First-principles data

Compound	Space group	Theory	Result	measured
sodium lithium chloride (NaLi$_2$Cl$_3$)	No. 14	PBEsol	mass per unit volume 1.80 g/cm^3	-
lead palladium fluoride (PbPdF$_4$)	No. 140	optB86b-vdW	net spin moment 0.00 μB per atom	-
Cs2NiHPO5	P21/m	a learned potential, on a structure that the potential relaxed and DFT didn't	MLIP-relaxed volume (no DFT relaxation) 18.31 Å³ per atom; E$_f$ (MLIP energy and geometry, not DFT-relaxed) -2.014 eV atom⁻¹; MLIP energy above competing phases (MLIP-relaxed structure, no DFT relaxation) 58 meV atom⁻¹	-
Sn$_5$Cs$_2$Xe$_3$S$_{10}$	No. 12	r²SCAN	enthalpy of formation -0.56 eV atom⁻¹	-
EuHfO3	R-3c	PBE	enthalpy of formation -3.28 eV atom⁻¹	-
ZrK$_2$As$_2$Se$_6$	No. 147	r²SCAN	optical dielectric constant calculated with r2SCAN 7.22	-
Cu4SnP10	R3m	r²SCAN	net spin moment 0.00 μB per atom	-
bismuth tungsten oxide (Bi$_2$WO$_6$)	No. 41	HSE06	theoretical E$_g$ (direct) 3.14 eV	-
TlHgF3	R3c	r²SCAN	mass per unit volume 8.66 g/cm^3; energy above the lowest-energy combination of other phases 23 meV atom⁻¹; cohesive energy 2.77 eV atom⁻¹	-
silver oxide (Ag$_3$O$_4$)	No. 14	PBE	average volume per atom 13.9 Å³ per atom	volume 12.84 Å³/atom (diffraction)
HgMoO4	C2/c	HSE06	theoretical band gap E$_g$ 3.56 eV	-
calcium beryllium phosphide (Ca$_2$BeP$_2$)	No. 72	DD-r2SCANH	DD-r²SCANH E$_g$(min. direct) − E$_g$(fundamental) 0.29 eV	-